## CsNbOF₄ in P4
r²SCAN+rVV10 results
volume per atom: 18.7 Å3/atom

## Li₂ZnSi in P6₃/mmc
r2SCAN results
volume per atom: 15.6 Å3/atom
observed: Li2ZnSi (P-3m1): volume = 16.06 Å³/atom (diffraction)

## Zr₂SiPS₂ in P4̄m2
r²SCAN+rVV10 results
volume per atom: 16.8 Å3/atom

## TlMgTa₂O₆ in R3
r2SCAN results
volume per atom: 12.4 Å3/atom

## NaSbTe₂ in I4₁/amd
r²SCAN+rVV10 results
volume per atom: 30.3 Å3/atom

## 3R-tantalum disulfide in R3m
rev-vdW-DF2 results
volume per atom: 19.3 Å3/atom
observed: TaS2 (Fmm2): volume = 35.06 Å³/atom (diffraction)

## PaTiTc₂ in Fm3̄m
r2SCAN results
volume per atom: 17.4 Å3/atom

## RbNaH₂ in R3̄m
r²SCAN+rVV10 results
volume per atom: 19.4 Å3/atom

## CaPtH2 in P4/mmm
r2SCAN results
volume per atom: 12.0 Å3/atom

## InGaCl₄ in Pnna
r²SCAN+rVV10 results
volume per atom: 28.4 Å3/atom

## LiTaN₂ in I4₁/amd
r2SCAN results
volume per atom: 10.0 Å3/atom

## Zr₅Sn₃S in P6₃/mcm
r2SCAN results
volume per atom: 21.1 Å3/atom

## LiCoAs in F4̄3m
r2SCAN results
volume per atom: 15.6 Å3/atom

## KIrAs in P4/nmm
r²SCAN+rVV10 results
volume per atom: 27.9 Å3/atom

## Pt₂CuZn in P4/mmm
r2SCAN results
volume per atom: 13.8 Å3/atom

## Y3ZnC in Cmcm
PBEsol results
volume per atom: 21.8 Å3/atom

## ZrCoBN in P4/nmm
r2SCAN results
volume per atom: 10.1 Å3/atom

## ScPtSn in F-43m
PBEsol results
volume per atom: 21.2 Å3/atom
observed: ScPtSn (P-62c): volume = 19.13 Å³/atom (diffraction)

## TaO₂(ClO₂) in C2/m
r²SCAN+rVV10 results
volume per atom: 14.7 Å3/atom

## chromium sulfide chloride (CrSCl) in I4₁md
r²SCAN+rVV10 results
volume per atom: 19.9 Å3/atom

## Dy2Pd3Ga5 in Ibam
r2SCAN results
volume per atom: 18.1 Å3/atom

## Zn₂PdBr₆ in C2
r²SCAN+rVV10 results
volume per atom: 28.7 Å3/atom

## AlHS2 in Pmn21
r2SCAN results
volume per atom: 19.5 Å3/atom

## LiCaP in P6₃/mmc
r²SCAN+rVV10 results
volume per atom: 19.1 Å3/atom